Calculated properties

MEAM (force field) gives MnFe2Ni9 (P4/mmm) (-1% biaxial strain in the (001) plane) an E_strained − E_unstrained of 1.899 meV/atom and a direction-averaged in-plane stress σip (positive for tension) of -2.745 GPa.

r²SCAN gives LaB6 (lanthanum hexaboride) (Pm-3m) an atomic volume of 10.2 Å3/atom. Measurements on it find a volume of 10.26 Å³/atom (diffraction).

HSE06@PBE gives MgGeN2 (magnesium germanium nitride) (R3m) (+0.75% (0001) biaxial strain) a calculated minimum vertical band gap of 1.381 eV. As measured, MgGeN2 (Pna21) has a band gap of 4.28 eV (film, optical transmittance).

DFT-LDA gives a two-dimensional structure of hafnium vanadium sulfide HfVS4 (-1.6% in-plane uniaxial strain perpendicular to the shortest lattice vector) a calculated electronic band gap of 0.00 eV.